Computed values

Within hybrid DFT (HSE06), the (110) surface plane of ZnGeN2 (I-42d, #122) (thickness t = 8.0 Å) is found to have a calculated bandgap of 2.63 eV. Measurements on bulk ZnGeN2 (Pna21) find a band gap of 3.42 eV (powder).
Within DFT (r2SCAN), the (100) surface of NbRhNi (Amm2) (17.3 Å film) is found to have a calculated bandgap of 0.00 eV.
Within rVV10, an isolated sheet of YInSe3 (R3m, #160) (3 layers thick) is found to have a calculated bandgap of 0.00 eV.
Within HISS, Nb (Fd-3m) is found to have a calculated bandgap of 0.00 eV. Measurements on Nb (phase not stated) find a band gap of 0 eV (a metal, no gap).
Within DFT (PBEsol), Y2CoInGa (Cm) is found to have a calculated bandgap of 0.00 eV.
Within HISS, the (110) surface plane of YPd2Sn (Fm-3m, #225) (thickness t = 9.5 Å) is found to have a calculated bandgap of 0.00 eV. In experiments on bulk YPd2Sn (Fm-3m), the band gap is 0 eV (a metal, no gap).
Fr4HfTe4 (I-42m, #121) was studied in hybrid DFT (HSE06), where its calculated bandgap equals 2.91 eV.
The (110) surface plane of WRu2Si (P4/mmm, #123) (thickness t = 8.1 Å) was studied in r²SCAN+SOC, where its calculated bandgap equals 0.00 eV.